Simulation summary

zinc-blende CoO (F-43m) by DFT (r2SCAN) => volume 11.4 Å³ per atom; vs measured: CoO (Fm-3m): volume 9.65 Å³/atom (diffraction)